Formula  Space group  Case  Method  Remark  Result  measured
MnNi$_6$Pt  Fm-3m  (111) plane strained biaxially by +1.2%  DFT-PBEsol  -  density of states N(E) averaged over approximately E$_F$ ± 0.2 eV 1.189 states/eV per atom; spin polarisation near the Fermi level -44.23 %; largest on-site spin moment 3.470 μ_B; elastic strain energy 4.380 meV atom⁻¹; mean in-plane stress σ$_∥$ (positive = tensile) 5.181 GPa  -
CuGaS2  Amm2  -  SevenNet-0+D3(BJ) (machine-learned potential)  -  volume 18.6 Å3/atom  CuGaS2 (I-42d): volume 18.75 Å³/atom (diffraction)
LaTaO4  Cmc21  +1.5% shear strain between [100] and [010]  DFT-PBEsol  -  elastic strain energy 0.522 meV atom⁻¹; shear stress 0.799 GPa  -
Ge$_3$Si$_5$  Amm2  uniaxially strained by -1.6% along [010]  GFN1-xTB (tight binding)  -  volume 22.7 Å3/atom  -
Hf$_3$O$_8$Sn  Pmm2  -  DFT (LDA)  -  theoretical minimum direct energy gap 2.884 eV  -
PtNi3Si4  Pm  +1% biaxial strain in the (001) plane  PET-MAD-S 1.6 (machine-learned potential)  -  elastic strain energy 2.060 meV atom⁻¹; mean in-plane stress σ$_∥$ (positive = tensile) 2.525 GPa  -
rock-salt hafnium nitride  -  -  DFT-r2SCAN  -  B$_0$ 292 GPa  bulk modulus 260 GPa
Al$_2$CoCu  P4/mmm  -  BLYP  -  theoretical E$_{gap}$ 0.00 eV  -
NbFeCoSi  F-43m  +3% uniaxial strain along [110]  DFT-PBE  -  net magnetization 0.49 μ_B/atom  -
Ge$_2$Sc$_2$Te$_5$  R3m  -  rev-vdW-DF2  -  ρ$_{calc}$ 5.592 g/cm^3; average nearest-neighbor distance 2.842 Å; lattice parameter a 4.086 Å; unit-cell parameter c 53.81 Å; mean bond length between the Sc site and its 6 nearest neighbours 2.928 Å  -
MoW$_2$  Fmmm  uniaxially strained by -0.75% along [010]  DFT-r2SCAN  -  longest W–neighbour distance in the first coordination sphere 2.754 Å; average strain perpendicular to the loading direction 0.209 %  -
MoSSe  -  2D form, in-plane strain: +1%, biaxial  Stillinger-Weber (force field)  -  elastic strain energy 2.326 meV atom⁻¹; mean in-plane stress (σ$_{xx}$ + σ$_{yy}$)/2 (negative in compression) 1.213 N/m  -
potassium aluminum molybdate (KAlMo$_2$O$_8$)  P-3m1  +2.4% (0001) biaxial strain, out-of-plane dimension fixed  DFT (LDA)  doubtful  electron effective mass 3.18 m0  -
As$_2$BIn  P-4m2  (001) plane strained biaxially by +3%  DFT-PBE  without LO-TO splitting  ω$_{max}$(Γ) 540 cm⁻¹  -
O$_7$Si$_2$TmV  Cmme  -  PBE+U  -  volume 10.8 Å3/atom  -
AlBrLiP  P6$_3$mc  -  DFT-PBEsol  -  formation energy -0.22 eV atom⁻¹  -